Simulation summary

With r²SCAN, we obtain for Sc4Ag2MgCu (No. 38) (1/1 SL) a density of 5.053 g/cm³, a mean distance to the nearest neighbour of 2.857 Å, a lattice constant a of 4.776 Å, a lattice constant b of 6.865 Å, a lattice constant c of 9.690 Å and a mean distance from Mg to its 14 nearest neighbours of 3.121 Å.
Calculations on SiGeS2Se2 (No. 12) (1/1 SL) with r²SCAN+D3(BJ) yield a density of 3.329 g/cm³, a mean distance to the nearest neighbour of 2.229 Å, a lattice constant a of 11.09 Å, a lattice constant b of 5.832 Å, a lattice constant c of 11.01 Å and a β of the conventional cell of 115.3 °.
Calculations on CoAlSi (No. 129) with PBEsol yield a density of 4.846 g/cm³, a mean distance to the nearest neighbour of 2.376 Å, a lattice constant a of 3.786 Å, a lattice constant c of 5.452 Å and a mean distance from Si to its 10 nearest neighbours of 2.552 Å.
With r²SCAN, we obtain for Au4In4SnBi (P3m1) (2 + 2 superlattice) a density of 10.50 g/cm³, a mean distance to the nearest neighbour of 2.833 Å, a lattice constant a of 4.481 Å, a lattice constant c of 28.65 Å, a mean distance from Sn to its 11 nearest neighbours of 3.217 Å and a mean distance from Bi to its 11 nearest neighbours of 3.350 Å.
Calculations on ZrCrV4C2 (No. 38) (1/1 SL) with r²SCAN yield a density of 6.632 g/cm³, a mean distance to the nearest neighbour of 2.206 Å, a lattice constant a of 6.801 Å, a lattice constant b of 3.029 Å, a lattice constant c of 9.018 Å and a mean distance from Zr to its 15 nearest neighbours of 2.794 Å.
With r²SCAN, we obtain for Sc6HfZr (No. 2) (2/2 SL) a density of 4.616 g/cm³, a mean distance to the nearest neighbour of 3.142 Å, a lattice constant a of 6.565 Å, a lattice constant b of 7.683 Å, a lattice constant c of 7.739 Å and a mean distance from Zr to its 12 nearest neighbours of 3.227 Å.
With r²SCAN, we obtain for LiMgYAg (No. 25) (4/4 SL) a density of 4.361 g/cm³, a mean distance to the nearest neighbour of 3.008 Å, a lattice constant a of 4.936 Å, a lattice constant b of 4.995 Å, a lattice constant c of 14.08 Å and a mean distance from Mg to its 8 nearest neighbours of 3.061 Å.
Calculations on antiperovskite Sc3InC with r²SCAN yield a density of 4.612 g/cm³, a mean distance to the nearest neighbour of 2.464 Å, a lattice constant a of 4.550 Å and a mean distance from C to its 6 nearest neighbours of 2.275 Å. As measured, it has a = 4.54 Å (powder).
With PBEsol, we obtain for VPdAu (No. 47) (1/1 SL) a density of 13.40 g/cm³, a mean distance to the nearest neighbour of 2.702 Å, a lattice constant a of 2.784 Å, a lattice constant b of 3.814 Å, a lattice constant c of 8.268 Å and a mean distance from Pd to its 12 nearest neighbours of 2.743 Å.
With HSE06, we obtain for MgZn3Hg2TeSSe4 (No. 8) (1/1 SL) a density of 5.834 g/cm³, a mean distance to the nearest neighbour of 2.503 Å, a lattice constant a of 21.74 Å, a lattice constant b of 4.168 Å, a lattice constant c of 6.894 Å and a β of the conventional cell of 90.16 °.
Calculations on SrNiPdGaSi (No. 129) (1/1 SL) with r²SCAN yield a density of 6.461 g/cm³, a mean distance to the nearest neighbour of 2.605 Å, a lattice constant a of 4.185 Å, a lattice constant c of 10.29 Å, a mean distance from Pd to its 4 nearest neighbours of 2.589 Å and a mean distance from Ni to its 4 nearest neighbours of 2.333 Å.
Calculations on Cu2AlGaTe4 (No. 7) (2/2 SL) with HSE06 yield a density of 5.514 g/cm³, a mean distance to the nearest neighbour of 2.606 Å, a lattice constant a of 7.380 Å, a lattice constant b of 8.583 Å, a lattice constant c of 7.381 Å and a β of the conventional cell of 108.9 °.
With r²SCAN, we obtain for Rb2Pt3Se2S2 (No. 42) (1/1 SL) a density of 6.795 g/cm³, a mean distance to the nearest neighbour of 2.666 Å, a lattice constant a of 6.496 Å, a lattice constant b of 11.12 Å, a lattice constant c of 13.24 Å and a mean distance from S to its 3 nearest neighbours of 2.358 Å.
Calculations on Y2Ni2Au (No. 65) with r²SCAN yield a density of 8.583 g/cm³, a mean distance to the nearest neighbour of 2.605 Å, a lattice constant a of 3.802 Å, a lattice constant b of 13.59 Å, a lattice constant c of 3.685 Å and a mean distance from Y to its 10 nearest neighbours of 2.990 Å.
With r²SCAN, we obtain for SnSb (tin antimonide) (No. 51) (3/3 SL) a density of 7.036 g/cm³, a mean distance to the nearest neighbour of 3.088 Å, a mean distance from Sn to its 6 nearest neighbours of 3.114 Å and a mean distance from Sb to its 6 nearest neighbours of 3.126 Å. In the lab, SnSb (B1, Fm-3m) shows a density of 6.94 g/cm³.
With r²SCAN+D3(BJ), we obtain for ZrSnS2Te2 (Cm) a density of 5.252 g/cm³, a mean distance to the nearest neighbour of 2.662 Å, a lattice constant a of 14.49 Å, a lattice constant b of 3.796 Å, a lattice constant c of 6.849 Å and a β of the conventional cell of 117.3 °.